Calculated properties

PBEsol run on BaMg2Au2 (space group I4/mmm, tetragonal) (remark: without LO-TO splitting) finished: highest zone-center phonon = 258 cm⁻¹
SevenNet-l3i5 (machine-learned potential) run on InCu5Sn2 (space group Pmm2, orthorhombic) (remark: without LO-TO splitting) finished: highest zone-center phonon = 210 cm⁻¹
PET-MAD-S 1.6 (machine-learned potential) run on CsIH6 (space group R-3m) (remark: without LO-TO splitting) finished: highest zone-center phonon = 1540 cm⁻¹
MACE-MPA-0 (machine-learned potential) run on SnSi5 (space group C222) (remark: without LO-TO splitting) finished: highest zone-center phonon = 414 cm⁻¹
PET-OMAD-S (machine-learned potential) run on Ba2PdIn7 (space group P-4m2) (remark: without LO-TO splitting) finished: highest zone-center phonon = 172 cm⁻¹
vdW-DF-C09 run on LuAuO2 (space group R-3m) (remark: without LO-TO splitting) finished: highest zone-center phonon = 652 cm⁻¹
PBEsol run on FeAlGe (space group P42/mmc, tetragonal) (remark: without LO-TO splitting) finished: highest zone-center phonon = 412 cm⁻¹
PET-MAD-S 1.6 (machine-learned potential) run on Cu2ZnSnSe2Te2 (space group C2) (remark: without LO-TO splitting) finished: highest zone-center phonon = 208 cm⁻¹
r2SCAN run on kotulskite (palladium monotelluride), +1.5% shear strain between [1-100] and [0001] (remark: without LO-TO splitting) finished: highest zone-center phonon = 166 cm⁻¹
PBEsol run on CuInSTe (space group R3m, rhombohedral) (remark: without LO-TO splitting) finished: highest zone-center phonon = 261 cm⁻¹
HSE06 run on CaInSn (space group P63/mmc) (remark: without LO-TO splitting) finished: highest zone-center phonon = 218 cm⁻¹
PET-OMAD-S+D3(BJ) (machine-learned potential) run on Cu4Cl2IBr (space group I-4, tetragonal) (remark: without LO-TO splitting) finished: highest zone-center phonon = 258 cm⁻¹
SevenNet-0 (machine-learned potential) run on In2Ge2S7 (space group Fd-3m) (remark: without LO-TO splitting) finished: highest zone-center phonon = 400 cm⁻¹
PET-OMat-S (machine-learned potential) run on NiMn2TiO6 (space group R3, rhombohedral) (remark: without LO-TO splitting) finished: highest zone-center phonon = 646 cm⁻¹
rVV10 run on C3S8 (space group P-1, triclinic), at 1.5 GPa (remark: without LO-TO splitting) finished: highest zone-center phonon = 1398 cm⁻¹
SOGGA11 run on InTlCl6 (space group R-3, rhombohedral) (remark: without LO-TO splitting) finished: highest zone-center phonon = 253 cm⁻¹
r2SCAN run on SrMnTeO6 (space group P312, trigonal) (remark: without LO-TO splitting) finished: highest zone-center phonon = 700 cm⁻¹
HSE06 run on YRh2GaSi (space group P4/nmm, tetragonal) (remark: without LO-TO splitting) finished: highest zone-center phonon = 433 cm⁻¹
PET-OMat-S (machine-learned potential) run on In3AlN3Sb (space group P3m1, trigonal) (remark: without LO-TO splitting) finished: highest zone-center phonon = 720 cm⁻¹
PBEsol run on K2TlInSb2 (space group Cm) (remark: without LO-TO splitting) finished: highest zone-center phonon = 150 cm⁻¹
PBEsol run on K2TaNbO6 (space group Cm, monoclinic) (remark: without LO-TO splitting) finished: highest zone-center phonon = 824 cm⁻¹
MACE-MPA-0 (machine-learned potential) run on In4GaB2Sb7 (space group Imm2, orthorhombic) (remark: without LO-TO splitting) finished: highest zone-center phonon = 451 cm⁻¹
PET-OMat-S (machine-learned potential) run on RhCo5 (space group P-62m, hexagonal) (remark: without LO-TO splitting) finished: highest zone-center phonon = 255 cm⁻¹
PET-MAD-S 1.6 (machine-learned potential) run on MgPd5Hg2 (space group I4/mmm, tetragonal) (remark: without LO-TO splitting) finished: highest zone-center phonon = 252 cm⁻¹
SevenNet-0 (machine-learned potential) run on Mn3Ni2 (space group P4/mmm) (remark: without LO-TO splitting) finished: highest zone-center phonon = 292 cm⁻¹
r2SCAN+D3(BJ) run on carbon disulfide (CS2) (space group P42/mnm, tetragonal), at 1.5 GPa (remark: without LO-TO splitting) finished: highest zone-center phonon = 1542 cm⁻¹; vs experiment: CS2 (Cmce) at ambient pressure: highest zone-centre phonon 1530 cm⁻¹ (ATR infrared)
PBEsol run on BaZrSn2O7 (space group C2) (remark: without LO-TO splitting) finished: highest zone-center phonon = 772 cm⁻¹
GFN1-xTB (tight binding) run on MoPt7 (space group I4/mmm, tetragonal) (remark: without LO-TO splitting) finished: highest zone-center phonon = 140 cm⁻¹
MACE-MPA-0 (machine-learned potential) run on Fe6CoNi (space group P-6m2) (remark: without LO-TO splitting) finished: highest zone-center phonon = 214 cm⁻¹
PBEsol run on wurtzite aluminum antimonide (space group P63mc, hexagonal) (remark: without LO-TO splitting) finished: highest zone-center phonon = 319 cm⁻¹; vs experiment: AlSb (F-43m): highest zone-centre phonon 319 cm⁻¹ (infrared reststrahlen reflectivity)
PET-MAD-S 1.6 (machine-learned potential) run on Cu8In3Sn (space group R3m) (remark: without LO-TO splitting) finished: highest zone-center phonon = 282 cm⁻¹
PBEsol run on hexagonal La2O3 (space group P-3m1), -2% biaxial strain in the (11-20) plane (remark: without LO-TO splitting) finished: highest zone-center phonon = 447 cm⁻¹; vs experiment: unstrained La2O3 (P-3m1): highest zone-centre phonon 408 cm⁻¹ (single crystal, Raman spectroscopy)